Calculated properties

At the HSE06 hybrid DFT level, MgB2GeO6 (space group R-3) (at 8 GPa) shows a V/N of 8.3 A^3/atom. According to rev-vdW-DF2, Ge2Te3 (space group P-31m, No. 162) has a V/N of 29.5 A^3/atom. At the GGA-PBEsol level, Ruddlesden–Popper K2SrTa2O7 shows a V/N of 14.3 A^3/atom. When it is measured, the volume is 14.42 Å³/atom (diffraction). At the optB88-vdW level, TiNi4Au intermetallic (space group F-43m, No. 216) (pressure: 2.5 GPa) shows a V/N of 12.4 A^3/atom. At the r2SCAN meta-GGA level, Ir3CuAl6 intermetallic (space group P3m1, No. 156) shows a V/N of 15.4 A^3/atom. According to MACE-MPA-0 (machine-learned potential), tetragonal Cr2B has a V/N of 9.4 A^3/atom. In the lab, it shows a volume of 9.67 Å³/atom (diffraction). According to MACE-MPA-0 (machine-learned potential), GdKS2 (space group R-3m) has a V/N of 26.9 A^3/atom. In experiments on it, the volume is 26.20 Å³/atom (303 K, diffraction). At the HSE06 hybrid DFT level, Ca5Mg intermetallic (space group C2/m, No. 12) (remark: doubtful: it relaxed to a cell whose proportions differ from the given one's by over 8%) shows a V/N of 40.2 A^3/atom. At the PET-MAD-S 1.6 (machine-learned potential) level, ordered CuBS1.5Se0.5 (space group Pc, No. 7) (uniaxial [100] strain of +3%) shows a V/N of 15.0 A^3/atom. According to rev-vdW-DF2, ordered TiSe1.5Te0.5 (space group P-6m2, No. 187) has a V/N of 23.0 A^3/atom. According to GGA-PBEsol, W4Ni (space group I4/m) (-3% biaxial strain in the (001) plane) has a V/N of 14.6 A^3/atom. According to PET-MAD-S 1.6 (machine-learned potential), Ge5SnS5Se (space group P3m1, No. 156) (pressure: 1.5 GPa) (remark: doubtful: it relaxed to a cell whose proportions differ from the given one's by over 8%) has a V/N of 21.4 A^3/atom. According to r2SCAN meta-GGA, HfNbSi2C4 (space group P3m1) has a V/N of 12.7 A^3/atom. According to r2SCAN meta-GGA, Ag3AlS4 (silver aluminum sulfide) (space group I-42m, No. 121) has a V/N of 22.0 A^3/atom. At the GGA-PBEsol level, Y2Pt2In intermetallic (space group P4/mbm, No. 127) (+3% (001) biaxial strain) shows a V/N of 22.0 A^3/atom. According to GGA-PBEsol, zircon LuVO4 has a V/N of 12.7 A^3/atom. Measurements on it find a volume of 12.80 Å³/atom (298 K, diffraction).